## Ni5O8 (P-1)
r²SCAN+U results
density: 5.84 g/cm³
energy above competing phases: 93 meV/atom

## (010)-oriented SrAuAl4 surface (Cmcm)
DFT-r2SCAN results
work function: 3.99 eV

## Na2GeSi3P6 (C2)
DFT-HSE06 results
energy of formation: -0.29 eV/atom

## OsAl (Pm-3m)
a learned potential, quasi-harmonic to first order, on a structure that the potential relaxed and DFT didn't results
thermal expansion along c at 300 K by a learned potential: 7.2 10⁻⁶/K

## 1T-NbSe2
r²SCAN+rVV10, from the Fermi surface results
mean plasma frequency: 4.13 eV
experiment: NbSe2 (P63/mmc): plasma energy = 1.21 eV (along c, conductivity sum rule to 8)

## Re2Os3Ag (P-6m2)
r²SCAN+rVV10 results
volume: 14.6 Å³/atom

## ZnTiO3 (C2/m)
DFT-r2SCAN results
volume: 11.1 Å³/atom

## SrTeO3 (Pbca)
DFT-HSE06 results
calculated least direct gap: 4.53 eV

## GaAl2BO6 (Pna21)
DFT-r2SCAN results
shear modulus: 129 GPa
Young's modulus: 323 GPa

## BAsO3 (Pa-3)
DFT-r2SCAN results
net moment: 0.00 μB/atom

## CdIn2GeAs4 (I-4), (001) surface
r²SCAN+rVV10 results
surface energy: 0.84 J/m2

## ScBeSi (P4/nmm)
DFT-r2SCAN results
phonon-limited resistivity at 300 K along the best direction in r2SCAN, with any correction for spin-orbit coupling: 29.11 μΩ cm

## Mn7Ni4Al5 (P4mm)
r²SCAN, at 300 K with vibrations results
volume at 300 K with vibrations by r2SCAN: 13.02 Å³ per atom

## ScZr7N8 (P-6m2)
r²SCAN+rVV10, from the optical spectrum results
plasma energy of the free electrons: 3.86 eV

## full-Heusler Ru2TaAl
r²SCAN, with independent particles results
film's extinction coefficient k at 248 nm: 3.08
film's refractive index n at 248 nm: 2.06

## NaSr3Ta4O12 (Im-3)
DFT-r2SCAN results
contrast of the reflectance between polarisations at 633 nm: 0 points
mean ε2 of the transitions between bands from 800 to 2500 nm: 0.4
mean absorption of a small sphere in water from 700 to 1350 nm: 56.3 μm² per μm³
mean absorption of a small sphere in water from 400 to 700 nm: 9.3 μm² per μm³

## Cs3TaTe2S2 (Pnma), temperature: 300
r²SCAN+rVV10 results
lattice thermal conductivity along c at 300 K by the Boltzmann equation in r2SCAN: 0.21 W/(m K)

## half-Heusler HfIrBi
r²SCAN+rVV10 results
density: 14.74 g/cm³
energy above competing phases: 7 meV/atom
cohesive energy: 6.30 eV/atom
states at Fermi level: 0.00 per eV per atom

## PbO (R3), (21-31) surface
DFT-r2SCAN results
surface energy: 0.45 J/m2

## CrB2 (P63/mmc)
DFT-r2SCAN results
density: 5.07 g/cm³
energy above competing phases: 173 meV/atom
cohesive energy: 5.47 eV/atom
states at Fermi level: 0.16 per eV per atom
experiment: CrB2 (P6/mmm): density = 5.15 g/cm³

## FeAsO4 (Cmmm)
DFT-HSE06 results
volume: 9.8 Å³/atom
experiment: FeAsO4 (P21/c): volume = 12.36 Å³/atom (diffraction)

## BF3 (P63/m)
HSE06+D3 results
calculated band gap: 10.45 eV

## Y5Bi3O12 (Im-3m)
DFT-r2SCAN results
bulk modulus: 108 GPa

## LaB3O6 (R3), pH: 7
a Pourbaix diagram (r²SCAN, with tabulated energies of ions and oxides) results
driving force to decompose in water at pH 7 and 1.23 V: 0.13 eV per atom
share of its atoms other than O and H that dissolve or leave as gas at pH 7 and 1.23 V: 100 %
volume of the solids with oxygen that it turns into at pH 7 and 1.23 V, over its own: 0.0